Formula & Space group & System & Functional & Remark & Result & expt. \\
\hline
cubic BZO & No. 221 & - & GW (G0W0@PBE) & - & theoretical minimum direct band gap 4.852 eV & smallest direct gap 5.3 eV (cubic perovskite, Gamma-Gamma) \\
Pb2ZnSe3 & No. 164 & using the Pb2CdSe3 cell parameters & PBE & - & second-order elastic constant C11 28.66 GPa; second-order elastic constant C12 61.06 GPa; second-order elastic constant C13 27.92 GPa; second-order elastic constant C33 68.27 GPa; second-order elastic constant C44 3.31 GPa & - \\
hexagonal graphite (carbon) & - & - & rVV10 & without LO-TO splitting & highest phonon wavenumber at q = 0 (without LO–TO splitting) 1524 cm⁻¹ & highest zone-centre phonon 1588 cm⁻¹ (hexagonal graphite, infrared spectroscopy) \\
ordered Si0.375Ge0.625 & No. 215 & - & LDA & - & G_Hill 60.71 GPa; E_VRH 146.4 GPa; second-order elastic constant C11 144.1 GPa; second-order elastic constant C12 52.53 GPa; second-order elastic constant C44 73.32 GPa & - \\
KYHf2O6 & I-42m & - & MACE-MPA-0+D3(BJ) (machine-learned potential) & - & lowest Γ-point phonon frequency excluding acoustic modes (imaginary reported as negative) -162.7 cm⁻¹ & - \\
B8 FeO & P63/mmc & - & PBE & not the ground state & magnetization M 2.00 μB per atom & - \\
PtRhAl4 & No. 123 & under uniaxial strain of +1.5% in the [100] direction & PBEsol & - & lattice constant c 5.532 Å; ρ 6.548 g cm⁻³; mean nearest-neighbor separation 2.548 Å; minimum distance from Pt to its nearest neighbors 2.562 Å; maximum first-shell bond length around platinum 2.766 Å; average transverse strain -0.213 % & - \\
Mn6AgZnN2 & No. 123 & - & WC & - & theoretical E_gap 0.00 eV & - \\
CsCrP2Se7 & No. 5 & - & MACE-MPA-0 (machine-learned potential) & - & mean atomic volume 31.3 Å^3/atom & - \\
VNbC2 & No. 174 & - & PET-OMat-S (machine-learned potential) & - & mean atomic volume 11.1 Å^3/atom & - \\
ZrSi2O6 & No. 5 & using the GeSi2O6 cell parameters & PBE & - & mean nearest-neighbor separation 1.662 Å; ⟨d_NN⟩ (Zr site, 4-fold coordination) 1.956 Å & - \\
Ti3Sn & Pm-3m & - & MS2 & - & enthalpy of formation -0.34 eV atom⁻¹ & - \\
WHfS3Te & No. 156 & at 1.5 GPa & r2SCAN+D3(BJ) & - & change in cell volume -3.498 % & - \\
FeCu & I41/amd & - & vdW-DF-cx & - & density of states within about 0.2 eV of the Fermi energy 0.896 states/eV per atom; Fermi-surface average of v_F 3.092 10⁵ m/s; spin polarization near the Fermi level -57.18 %; maximum spin magnetic moment on a single atom 2.453 μ_B & Fe0.5Cu0.5 (alloy, Fm-3m): ordered moment 2.35 μB (for Fe, low-temperature saturation magnetization) \\
Cs2AgTaS4 & Fddd & - & AM05 & - & harmonic average of the effective mass of holes over crystal directions 1.695 m₀ & - \\
SiC (silicon carbide) & No. 38 & biaxial ε_∥ = +1%, (001) plane & PBE & - & mean atomic volume 11.4 Å^3/atom & unstrained SiC (R3m): volume 10.33 Å³/atom (diffraction) \\
BaSrPt2As2 & No. 164 & - & PET-OMAD-S (machine-learned potential) & - & second-order elastic constant C44 26.89 GPa & - \\
Pb2Si3C4Ge & No. 156 & biaxial ε_∥ = -0.75%, (0001) plane & rev-vdW-DF2 & - & a 3.173 Å; lattice constant c 17.10 Å; ρ 6.898 g cm⁻³; mean nearest-neighbor separation 2.074 Å; minimum distance from Si to its nearest neighbors 1.854 Å; maximum first-shell bond length around silicon 1.931 Å & - \\
CoNi3Si8 & Cmmm & +3% uniaxial strain along [001], other dimensions held & MACE-MPA-0 (machine-learned potential) & - & E_strain 8.964 meV atom⁻¹; applied uniaxial stress (σ > 0 for tension) 6.866 GPa & - \\
Ga3PAs2 & No. 9 & - & PET-OMat-S (machine-learned potential) & - & mean atomic volume 22.8 Å^3/atom & - \\
h-boron nitride & No. 194 & under uniaxial strain of -1% in the [11-20] direction & GFN1-xTB (tight binding) & doubtful & harmonic average of the effective mass of holes over crystal directions 1.242 m₀ & - \\
ordered Zr0.25Hf0.75O2 & No. 21 & biaxial ε_∥ = +1%, (010) plane & PBEsol & - & electron effective mass 0.60 m₀ & - \\
ordered Ge0.3Si0.7 & No. 160 & - & PBEsol & - & theoretical E_gap 0.27 eV & Ge0.3Si0.7 (alloy, amorphous): optical gap 1.5 eV (film, hydrogenated (a-Si1-xGex:H)) \\
WV2ReS8 & Pmm2 & on the lattice of WMo2ReS8 & rev-vdW-DF2 & - & density of states within about 0.4 eV of the Fermi energy 0.299 states/eV per atom & - \\